{"formula": "tetragonal SiTi", "sg": "I-4m2", "case": "in the SiSn lattice", "xc": "PBEsol", "calculated electronic band gap [eV]": 0.00, "measured": "unstrained SiTi (Pnma): band gap = 0 eV (metallic, no gap)"}
{"formula": "hexagonal La5Pb3", "sg": "P63/mcm", "xc": "LDA", "calculated electronic band gap [eV]": 0.00}
{"formula": "FeCr2O4", "sg": "Fd-3m", "case": "+1% biaxial strain in the (001) plane", "xc": "r2SCAN+rVV10", "calculated electronic band gap [eV]": 0.00, "measured": "unstrained FeCr2O4 (Fddd): band gap = 2.5 eV (single crystal, 10 K, optical conductivity onset from reflectivity)"}
{"formula": "AgIn", "sg": "P-6m2", "case": "+4.5% biaxial strain in the (0001) plane, other dimensions held", "xc": "WC+SOC", "calculated electronic band gap [eV]": 0.00}
{"formula": "TaW4Mo3", "sg": "Cmmm", "xc": "revTPSS", "calculated electronic band gap [eV]": 0.00}
{"formula": "monoclinic Sn3GeO4", "sg": "Cm", "xc": "HSE06@PBE", "remark": "doubtful: the cell's symmetry or starting geometry may have kept it from a lower structure", "calculated electronic band gap [eV]": 2.18}
{"formula": "tetragonal GaAlN2", "sg": "P-4m2", "xc": "GW (G0W0 from PBE)", "calculated electronic band gap [eV]": 4.16}
{"formula": "trigonal W3VS7Se", "sg": "P3m1", "case": "-2% biaxial strain parallel to (0001)", "xc": "PBE+D3(BJ)", "calculated electronic band gap [eV]": 0.00}
{"formula": "trigonal NbWSe2Te2", "sg": "P3m1", "case": "+3% biaxial strain parallel to (0001)", "xc": "optB88-vdW", "calculated electronic band gap [eV]": 0.00}
{"formula": "rhombohedral SrHgBr3", "sg": "R3c", "xc": "r2SCAN", "calculated electronic band gap [eV]": 0.00}
{"formula": "monoclinic Bi2Sb2P3I3", "sg": "Cm", "xc": "optB86b-vdW", "calculated electronic band gap [eV]": 0.00}
{"formula": "anduoite (ruthenium diarsenide)", "xc": "GW (G0W0 from LDA)", "calculated electronic band gap [eV]": 0.74, "measured": "band gap = 0.8 eV (powder, 300 K, optical reflectance)"}
{"formula": "orthorhombic InB2N3", "sg": "Fmm2", "xc": "LAK", "calculated electronic band gap [eV]": 2.68}
{"formula": "trigonal CsAu3Se2", "sg": "P-3m1", "case": "-0.75% biaxial strain parallel to (10-10)", "xc": "WC", "calculated electronic band gap [eV]": 1.38}
{"formula": "monoclinic InAlO3", "sg": "Cc", "xc": "GLLB-SC", "calculated electronic band gap [eV]": 4.83}
{"formula": "orthorhombic ZrTi3O8", "sg": "C222", "case": "[001] axis strained uniaxially by -1.5%", "xc": "revPBE", "calculated electronic band gap [eV]": 2.37}
{"formula": "tetragonal Li4NaF5", "sg": "I4/mmm", "xc": "optB88-vdW", "calculated electronic band gap [eV]": 8.11}
{"formula": "WMoSeS2Te", "case": "nanosheet, +0.8% uniaxial strain along the shortest lattice vector", "xc": "HSE06@PBE", "calculated electronic band gap [eV]": 2.00}
{"formula": "orthorhombic InAlPAs", "sg": "Pmm2", "case": "[100] axis strained uniaxially by +2%", "xc": "HSE06", "calculated electronic band gap [eV]": 1.87}
{"formula": "trigonal SnGe3", "sg": "P-3m1", "case": "(0001)-plane biaxial strain: +1.6%, cell clamped out of plane", "xc": "HSE06", "remark": "doubtful: the step to a band edge, which was taken from another method's bands, may not hold here", "calculated electronic band gap [eV]": 0.00}
{"formula": "In4Se3S", "sg": "P-6m2", "xc": "PBE+D3(BJ)", "calculated electronic band gap [eV]": 0.38}
{"formula": "Ge3Si", "sg": "P3m1", "xc": "PBEsol0", "calculated electronic band gap [eV]": 1.31}
{"formula": "ZrSnSSe3", "case": "nanosheet", "xc": "HSE06", "calculated electronic band gap [eV]": 0.68}
{"formula": "cubic KGaHg2", "sg": "F-43m", "xc": "SCAN", "calculated electronic band gap [eV]": 0.00}